DFT results

Formula	Symmetry	Case	Functional	Result	observed
tetragonal CaIrRuGe₂	I4̄m2	-	r²SCAN+rVV10	near-Fermi-level density of states (DOS, window half-width ≈ 0.2 eV) 0.460 states/eV per atom	-
tetragonal Sr₃PbSe₄	P4/mmm	-	WC	computed bandgap 1.23 eV	-
monoclinic MoZn	P2₁/m	-	AM05	E_form 0.07 eV atom⁻¹	-
cubic La₃AlO	Pm3̄m	-	PBEsol	mean atomic volume 24.5 Å³/atom	-
monoclinic CuNbO₃	C2/m	-	HSE06	computed bandgap 2.37 eV	band gap 2.0 eV (approximate value)
K2NaIrH6	Fm-3m	+0.8% biaxial strain in the (110) plane	HSE06	computed lowest direct band-gap energy E_dir 3.851 eV	-
L12 PtPd₃	-	-3% biaxial strain in (001), no Poisson relaxation	MS-B86bl	near-Fermi-level density of states (DOS, window half-width ≈ 0.2 eV) 1.625 states/eV per atom; E(ε) − E(0) 41.90 meV per atom; average in-plane stress (tensile positive) -16.70 GPa	-
tetragonal CaMg₂Pt₂	I4/mmm	-	r2SCAN	E_form -0.84 eV atom⁻¹	-
rhombohedral BaTiO₃	-	+1.6% (0001) biaxial strain	PBEsol	mean atomic volume 13.0 Å³/atom	unstrained BaTiO3 (R3m): volume 12.83 Å³/atom (diffraction)
Sc2S	P-3m1	+3.6% uniaxial strain along [1-100], other dimensions held	SCAN	near-Fermi-level density of states (DOS, window half-width ≈ 0.2 eV) 1.046 states/eV per atom; average electron speed at the Fermi level 2.406 10⁵ m/s	-
monoclinic BaTaNbO₆	Cm	uniaxial [001] strain of +1.5%	PBEsol	E(ε) − E(0) 1.250 meV per atom; tension-positive uniaxial stress 1.680 GPa	-
tetragonal MnAg₂AuS₄	I4̄2m	-0.5% (001) biaxial strain	SCAN+rVV10	total magnetic moment per atom 0.26 μB per atom	-